Computed values

rigid-ion Morse (force field) predicts that cubic SrTiO3 has a cell volume per atom of 12 Å³ per atom. Experiment gives it a volume of 11.85 Å³/atom (diffraction).
PBEsol+U gives Al1 Cr2 O6 Y1 (R3) (R3 configuration, 100% heteroatomic pairs) a total magnetic moment per atom of 0.6 μB per atom.
PBEsol gives C2 Hf3 Mo2 N3 (R3m) a D(E) averaged from about 0.2 eV below to about 0.2 eV above EF of 0.442 states/eV per atom.
BEEF-vdW gives Au2 Fe1 In1 (Pmmm) (under uniaxial strain of +3% in the [100] direction, other dimensions fixed) a total magnetic moment per atom of 0.0 μB per atom.